Compound; Symmetry; Case; observed; Theory; Volume [Å³ per atom]
SiGeN2O; P2_1; -; -; r²SCAN; 13
hcp Ni; P63/mmc; -1.6% uniaxial strain along [1-100]; unstrained Ni (Fm-3m): volume 10.94 Å³/atom (diffraction); MEAM (force field); 11
β-germanium nitride; -; +1.6% uniaxial strain along [0001]; -; GGA-PBE; 13
PbHgTe2; R-3m; -; -; GGA-PBE; 32
FeCoB2; Pmn2_1; -; -; GGA-PBE; 8
copper (Cu); -; -; volume 11.83 Å³/atom (diffraction); GGA-PBE; 12
CsLuHf2O6; Amm2; at 1.5 GPa; -; revTPSS; 14
C54-titanium disilicide; -; -; volume 14.14 Å³/atom (diffraction); MACE-MPA-0 (machine-learned potential); 14
pyrite-type PtP2; Pa-3; -; volume 15.40 Å³/atom (diffraction); SevenNet-l3i5 (machine-learned potential); 16
SnPbO2; P4mm; -; -; PBE+D3(BJ); 19
ScRuAl2O6; R3; -; -; GGA-PBEsol; 10
Ge4As2BrI; Cm; -; -; GGA-PBE; 26
MgCr4O8; F-43m; -0.5% biaxial strain in the (001) plane; -; PET-OMat-S (machine-learned potential); 11
ordered Ge2.5Si0.5N4; R-3m; +1.5% biaxial strain in the (11-20) plane; -; GGA-PBE; 10
Ge5C; P-62m; +2% biaxial strain in the (0001) plane; -; GGA-PBE; 20
ordered Ba0.5Sr0.5TiO3; Fm-3m; +1% biaxial strain in the (111) plane; -; PET-MAD-S 1.6 (machine-learned potential); 13